Computed values

TASK run on Mg4ZnSeTe4 in Cm, (001)-plane biaxial strain: +2.25%, cell clamped out of plane finished: computed lowest direct bandgap = 3.583 eV
GGA-PBEsol run on Na4LiI5 in R-3m, biaxial ε_∥ = +1%, (11-20) plane finished: computed lowest direct bandgap = 3.582 eV
HSE12s run on Al8P3Sb5 in P3m1 finished: computed lowest direct bandgap = 0.641 eV
vdW-DF run on scheelite-type SrWO4, +3% shear, axes [001] and [100] finished: computed lowest direct bandgap = 4.236 eV
DD-RSH-CAM run on C6H2F4O2 in P21/c, biaxial ε_∥ = +3%, (010) plane finished: computed lowest direct bandgap = 6.660 eV
HSE run on ZrSn3S7Se in R3m finished: computed lowest direct bandgap = 1.541 eV
HSE03 run on Ca3GeO in Imma, -1% uniaxial strain along [100] finished: computed lowest direct bandgap = 0.457 eV [experiment: unstrained Ca3GeO (Imma): band gap = 0.8 eV (powder, diffuse reflectance)]
GGA-PBEsol run on ZrMnRhGe in F-43m finished: computed lowest direct bandgap = 0.187 eV
DD-PBE0 run on C2H2N6O4 in P21/c, at 6 GPa finished: computed lowest direct bandgap = 5.996 eV
TASK run on RbHgTlCl6 in P312 finished: computed lowest direct bandgap = 3.042 eV
GW (G0W0 from HSE06) run on ScSF in Pmmn finished: computed lowest direct bandgap = 4.735 eV
HSE run on Li3AuI4 in Amm2, keeping the Li3AgI4 lattice finished: computed lowest direct bandgap = 2.700 eV, m_h* (harmonic average over directions) = 0.712 m0
HSE run on CuMgAlSe3 in Cm, keeping the CuCdAlSe3 lattice finished: computed lowest direct bandgap = 1.818 eV
PBE0 run on Sr4Hf3O10 in I4/mmm finished: computed lowest direct bandgap = 6.285 eV
HSE run on ZnSnF6 in R-3 finished: computed lowest direct bandgap = 6.128 eV
DD-r²SCANH run on Li3VO4 in I-42m finished: computed lowest direct bandgap = 7.372 eV [experiment: Li3VO4 (Pmn21): optical gap = 3.87 eV (single crystal, UV-visible transmission edge)]